CoTiO3 (R3c) was studied in r²SCAN+U, where its maximum magnetic moment on an individual atom equals 2.57 μ_B, its magnetization equals 0.00 T and its ferromagnetic stabilization energy relative to the lowest competing magnetic order equals -10 meV per magnetic atom. In the lab, CoTiO3 (R-3) shows an ordered moment of 3.08 μB (for Co, at 1.5 K, by neutron diffraction, on a powder).
Mn2Co2RhSb (P4mm) was studied in DFT-r2SCAN, where its maximum magnetic moment on an individual atom equals 3.68 μ_B, its magnetization equals 1.44 T, its modulus of the electron spin polarization P(EF) equals 87 % and its ferromagnetic stabilization energy relative to the lowest competing magnetic order equals 43 meV per magnetic atom.
CaNpF5 (Cc) was studied in DFT-r2SCAN, where its maximum magnetic moment on an individual atom equals 3.54 μ_B, its magnetization equals 0.00 T and its ferromagnetic stabilization energy relative to the lowest competing magnetic order equals -1 meV per magnetic atom.
Fe4CoRh3 (Im-3m) was studied in DFT-r2SCAN, where its maximum magnetic moment on an individual atom equals 3.36 μ_B, its magnetization equals 2.01 T, its modulus of the electron spin polarization P(EF) equals 71 % and its ferromagnetic stabilization energy relative to the lowest competing magnetic order equals 98 meV per magnetic atom.
TiV3O6 (R3) was studied in r²SCAN+U, where its maximum magnetic moment on an individual atom equals 1.77 μ_B and its magnetization equals 0.00 T.
Within DFT-r2SCAN, CoBr3 (Cmc2_1) is found to have a maximum magnetic moment on an individual atom of 2.68 μ_B, a magnetization of 0.00 T and a ferromagnetic stabilization energy relative to the lowest competing magnetic order of -12.9 meV per magnetic atom.
Within DFT-r2SCAN, SmMnCoSi2 (I-4m2) (remark: 4f moments left out) is found to have a maximum magnetic moment on an individual atom of 3.06 μ_B, a magnetization of 0.00 T, a modulus of the electron spin polarization P(EF) of 0.0 % and a ferromagnetic stabilization energy relative to the lowest competing magnetic order of -19 meV per magnetic atom.
Within r²SCAN+U, LiMnO2 (Cm) is found to have a maximum magnetic moment on an individual atom of 3.28 μ_B, a magnetization of 0.00 T and a ferromagnetic stabilization energy relative to the lowest competing magnetic order of -47 meV per magnetic atom. When LiMnO2 (Pmmn) is measured, the ordered moment is 3.69 μB (for Mn, 11 K, neutron powder diffraction).